Computed values

## GeSiO₄ [Cmmm]
HSE06@PBE results
calculated direct band gap: 5.181 eV

## 2H-SnS2 [P-3m1]
HSE06@PBE results
calculated direct band gap: 2.572 eV
observed: smallest direct gap = 2.88 eV (CdI2 type, single crystal, forbidden direct transitions, optical absorption)

## 2H-AlP, (101̄0) surface plane, thickness t = 10.1 Å
PBE0@PBE results
calculated direct band gap: 3.397 eV
observed: bulk AlP (F-43m): smallest direct gap = 3.62 eV (experimental value from Madelung's handbook)

## Ge₂SbBiSe₅ [P3m1]
r2SCAN+rVV10 results
calculated direct band gap: 0.383 eV

## BN [P-6m2], sheet, 3 layers
DFT (LDA) results
calculated direct band gap: 4.455 eV
observed: BN (hexagonal (h-BN), P63/mmc): smallest direct gap = 6.4 eV (film, 300 K, photocurrent spectroscopy)

## TlSbTe₂ [R3̄m], (112̄0) surface plane, thickness t = 11.2 Å
hybrid DFT (HSE06) results
calculated direct band gap: 0.548 eV

## ZnSn₃O₄ [Pmm2]
HSE06@PBE results
calculated direct band gap: 2.364 eV

## beta-H₂CdO₂, two-dimensional structure, 1 layer thick
PBEsol+D3(BJ) results
calculated direct band gap: 2.450 eV

## 2H-SiC [P63mc], (11-20) surface, 7.7 Å film, hydrogen-capped
HSE06@PBE results
calculated direct band gap: 4.050 eV
observed: bulk SiC (3C, F-43m): smallest direct gap = 6.0 eV (298 K)

## BiSbSeTe₂ [R3m]
hybrid DFT (HSE06) results
remark: doubtful: the step to a band edge, which was taken from another method's bands, may not hold here
calculated direct band gap: 0.200 eV

## AlGaSb₂ [P4̄m2], (100) surface plane, thickness t = 19.6 Å
HSE06@PBE results
calculated direct band gap: 1.304 eV

## Ge₂Sb₂Te₅ [Cm], (010) surface plane, thickness t = 12.2 Å
hybrid DFT (HSE06) results
calculated direct band gap: 0.826 eV
observed: bulk Ge2Sb2Te5 (alloy, P-3m1): optical gap = 0.5 eV (optical absorption edge)

## Ge₃Si [P6₃mc], (101̄0) surface plane, 6.8 Å slab, dangling bonds saturated with H
HSE06@PBE results
calculated direct band gap: 1.824 eV

## chalcopyrite SnCdAs₂
HSE06+D3(BJ) results
calculated direct band gap: 0.235 eV
observed: band gap = 0.26 eV (chalcopyrite)

## GaInPSb [R3m], (112̄0) surface plane, thickness t = 8.5 Å
DFT (PBEsol) results
calculated direct band gap: 1.055 eV

## P-AuBr
r2SCAN+D3(BJ) results
calculated direct band gap: 1.873 eV